First-principles data

NdTe, (001) thin film, ~10 Å thick, outermost Nd replaced by Y by PBEsol (remark: doubtful) -> density of states within about 0.2 eV of the Fermi level 1.423 states/eV per atom
La3As2S (space group P-3m1) by PET-MAD-S 1.6 (machine-learned potential) -> elastic constant C44 56.56 GPa, Poisson's ratio (Hill average) 0.233, longitudinal speed of sound in a polycrystal 4.489 km/s, transverse speed of sound in a polycrystal 2.649 km/s, elastic Debye temperature 287.7 K
CuGaW2O8 (space group C2/c), N-on-O substitution (next to 1 Cu and 2 W), on 1 of 32 sublattice sites by r2SCAN -> net spin moment of the cell 1 μB, largest spin moment on one atom 0.317 μB
Cr2Ta2C3 (space group P-1) by r2SCAN -> density of states within about 0.4 eV of the Fermi level 0.475 states/eV per atom
MnPd5 (space group C2/m) by r²SCAN+rVV10 (remark: not the ground state) -> volume 15 Å³/atom
Mn2Ga5 (space group P4/mbm) by HISS -> net moment 1.0 μB/atom; vs experiment: saturation moment per atom 0.3871 μB (magnetisation measurement)
Hf3Ni2Ge4 (space group C2/m) by r²SCAN+rVV10 -> density of states within about 0.4 eV of the Fermi level 0.411 states/eV per atom
TaNiSi (space group R-3m), Al-on-Si substitution, on 1 of 8 sublattice sites by r2SCAN -> lattice constant a 3.883 Å, lattice constant c 20.87 Å, mean distance from the doped site to its 4 nearest neighbours 2.409 Å, change in volume per atom 0.863 %
RbCdInCl6 (space group P312), neutral Cl vacancy, relative to the pure elements, supercell of 27 atoms by r²SCAN+D4 (remark: doubtful: it includes the strain energy of another functional's geometry) -> defect formation energy 3.3 eV
ScZr3Cu4 (space group P4/mmm), (110) face, 11.3 Å thick film by r²SCAN+SOC -> density of states within about 0.2 eV of the Fermi level 1.134 states/eV per atom
Al4SeS3Te2 (space group Cm) by PBEsol -> energy of formation -0.8 eV/atom
GeSiN2O (space group Cc), (010) face, 8.5 Å thick film by PBEsol -> ionization energy 6.6 eV
As8Se3 (space group R-3m), P-on-Se substitution (6-fold site), on 1 of 12 sublattice sites by r2SCAN (remark: doubtful: it includes the strain energy of another functional's geometry) -> substitution energy 0.3 eV
Fe2Te (space group P-3m1) by rVV10 -> volume 18 Å³/atom
La2MnPd3Sb4 (space group C222), Ge-on-Sb substitution (site 2 of 3), on 1 of 12 sublattice sites by PBEsol (remark: not the ground state) -> lattice constant a 6.422 Å, lattice constant b 6.439 Å, lattice constant c 10.65 Å, mean distance from the doped site to its 4 nearest neighbours 2.546 Å, change in volume per atom -1.332 %
Mg2ZrRh (space group P4mm) by PET-MAD-S 1.6 (machine-learned potential) (remark: doubtful: it relaxed to a cell whose proportions differ from the given one's by over 8%) -> shear modulus (Hill average) 31.62 GPa, Young's modulus (Hill average) 81.61 GPa, elastic constant C11 104.9 GPa, elastic constant C12 60.70 GPa, elastic constant C13 52.46 GPa, elastic constant C33 67.23 GPa
Mn2Ni2Co (space group Cm) by PBEsol -> net moment 0.5 μB/atom
K2NiF4-type K2CoF4 (space group I4/mmm), (001) face, 6.5 Å thick film by PBEsol+DMFT -> calculated band gap 5.5 eV
Rh8Pt (space group I4/mmm), (110) face, 11.4 Å thick film by HSE12s -> calculated band gap 0.0 eV
Ga6N2PAs3 (space group P1) by LDA -> density of states within about 0.4 eV of the Fermi level 0.074 states/eV per atom
WMoSe3Te (space group P-3m1), P-on-Se substitution (site 1 of 3), on 1 of 24 sublattice sites by rev-vdW-DF2 -> calculated gap between filled and empty levels 0.000 eV
BaNi2Si, (100) thin film, ~10 Å thick, outermost Ba replaced by Ca by PBEsol -> density of states within about 0.2 eV of the Fermi level 0.540 states/eV per atom
Mn3CuIn4 (space group I4/mmm) by PBEsol+SOC (remark: not the ground state) -> density of states within about 0.4 eV of the Fermi level 0.612 states/eV per atom, largest spin moment on one atom 3.023 μB, largest orbital moment on one atom, in size 0.020 μB
Nb2VC2 (space group C2/m), (001) face, 16.5 Å thick film by optB88-vdW -> work function 3.4 eV
InCdTiCl6 (space group P312), (11-20) face, 13.2 Å thick film by HSEsol -> electron affinity 4.1 eV
PdTe2 (space group P-3m1), Al-on-Pd substitution, on 1 of 9 sublattice sites by PBEsol -> density of states within about 0.4 eV of the Fermi level 0.446 states/eV per atom
WPtAu (space group P4/nmm), (100) face, 6.9 Å thick film by BLYP -> density of states within about 0.2 eV of the Fermi level 0.703 states/eV per atom
ZrNiCuAl (space group F-43m) by EAM (force field) (remark: without LO-TO splitting) -> top optical phonon 240 cm-1
Mn3Fe8Si5 (space group Pm-3m) by r2SCAN -> net moment 0.6 μB/atom
CaHfBr6 (space group Pmma) by r²SCAN+D3(BJ) -> mean electron mass 0.90 m_e
KLaTi2O6 (space group Imm2), neutral K antisite on the La site, periodic cell with 40 atoms by r2SCAN -> calculated widest gap near the Fermi level 2.226 eV, calculated gap between filled and empty levels 0.000 eV
Ta3W2C5 (space group Immm) by rev-vdW-DF2 -> density of states within about 0.2 eV of the Fermi level 0.368 states/eV per atom